Calculated properties

| formula | symmetry | system | theory | result | measured |
|---|---|---|---|---|---|
| Ge4SPoTe2 | Fmm2 | - | r2SCAN | calculated smallest direct gap 0.305 eV | - |
| Be₄CsP₃ | P4/mmm, #123 | - | HSE06 | calculated smallest direct gap 1.564 eV | - |
| C₂₆H₃₄N₄ | P1̄, #2 | - | PBE0 | calculated smallest direct gap 3.147 eV | - |
| Hg₆S₃Se₂Te | - | ultrathin sheet, +1.6% equibiaxial in-plane strain | HSE06@PBE | calculated smallest direct gap 1.026 eV | - |
| AlMg₂NaS₃Se | Cm, #8 | ε_biax = -2% in the (010) plane | CAM-B3LYP | calculated smallest direct gap 7.081 eV | - |
| C₁₄H₁₄F₂N₂OZn | P1̄, #2 | - | GW (G₀W₀@PBEsol) | calculated smallest direct gap 3.868 eV | - |
| HfO₅SeZr | Pm, #6 | - | HSE06+D3 | calculated smallest direct gap 2.046 eV | - |
| PdPt₅S₁₂ | C2/m, #12 | at the lattice parameters of Pt₅PdSe₁₂ | HSE06+D3(BJ) | calculated smallest direct gap 1.520 eV | - |
| lead monoxide | Fm3̄m, #225 | at the lattice parameters of BaO | HSE06 | calculated smallest direct gap 0.620 eV | unstrained PbO (P4/nmm): smallest direct gap 2.84 eV (300 K, optical absorption) |
| B₃Ca₅FO₉ | Cm, #8 | applied [100]–[010] shear of +6.75% | HSE06 | calculated smallest direct gap 6.101 eV; median energy of the optical transitions 12.40 eV | - |
| O₃PbRu | P2₁/m, #11 | - | WC | calculated smallest direct gap 0.674 eV | - |
| A-type lutetium(III) oxide | P3̄m1, #164 | - | HSE06 | calculated smallest direct gap 5.597 eV | Lu2O3 (cubic, Ia-3): band gap 5.8 eV |
| Al₂C₆Cl₁₀N₂Te₄ | P1̄, #2 | - | rVV10 | calculated smallest direct gap 0.573 eV | - |
| C₄H₁₅B₁₁Br₆Sn | P1̄, #2 | - | HSE06+D3 | calculated smallest direct gap 4.895 eV | - |
| C₂₀H₁₆Br₂ | P1̄, #2 | +1.6% biaxial strain in (001), no Poisson relaxation | DSH | calculated smallest direct gap 5.836 eV | - |
| BaSi4O9 | P-6c2 | - | GW (G₀W₀@PBEsol) | calculated smallest direct gap 7.056 eV | - |